Q: What does PW91 give for LaMn2Li3 (space group P6/mmm)?
A: The theoretical band gap is 0.00 eV.

Task: estimate the PET-OMat-S (machine-learned potential) result for the rubidium nitride RbN2 (space group I4/mmm) (-0.75% isotropic strain within the (100) plane).
Answer: energy relative to the unstrained cell 0.260 meV/atom and mean in-plane stress, positive in tension -0.281 GPa

Q: What does SCAN give for BaSrHf2O6 (space group P4/mmm) (-0.5% uniaxial strain along [001])?
A: The electron effective mass is 0.48 electron masses.

Q: What does HSE06@PBE give for the lanthanum rhenium oxide La2ReO5 (space group I4/m) (-1.5% axial strain in the [110] direction)?
A: The theoretical band gap is 2.21 eV.

Task: estimate the GGA-PBE result for bcc indium metal.
Answer: volume 27.7 Å³ per atom
In the lab, In (I4/mmm) shows a volume of 26.02 Å³/atom (diffraction).

Task: estimate the r2SCAN meta-GGA result for the lithium chromium tungsten oxide LiCrW2O8 (space group C2/c).
Answer: largest spin moment on one atom 2.840 μB

Task: estimate the PBEsol+U result for MgZnO2 (space group R-3m) (-4.5% biaxial strain in the (0001) plane).
Answer: lowest optical phonon at the zone centre (negative if imaginary) 182.2 cm⁻¹ and mean electronic relative permittivity 3.938

Task: estimate the rVV10 result for PbSi3C3Sn (space group P3m1) (+3% shear, axes [1-100] and [0001]).
Answer: density of states within about 0.2 eV of the Fermi level 0.208 states/eV per atom, energy relative to the unstrained cell -0.692 meV/atom and shear stress -0.310 GPa

Task: estimate the MACE-MPA-0 (machine-learned potential) result for LaLuO3 (lanthanum lutetium oxide) (space group R-3c).
Answer: volume 14.8 Å³ per atom

Q: What does rSCAN give for ReZn intermetallic (space group Pm-3m)?
A: The theoretical band gap is 0.00 eV.

Task: estimate the GGA-PBEsol result for the cesium silver yttrium chloride Cs2AgYCl6 (space group Fm-3m) (under uniaxial strain of +4.5% in the [001] direction, other dimensions fixed).
Answer: mean distance to the nearest neighbour 2.851 Å, shortest distance from Cl to its first shell of neighbours 2.621 Å and longest distance from Cl to its first shell of neighbours 2.889 Å

Task: estimate the r2SCAN meta-GGA result for zinc blende aluminum monophosphide (space group F-43m) (+3.6% axial strain in the [110] direction).
Answer: hole mass (harmonic mean over directions) 0.361 m_e, energy relative to the unstrained cell 10.66 meV/atom and uniaxial stress, positive in tension 4.561 GPa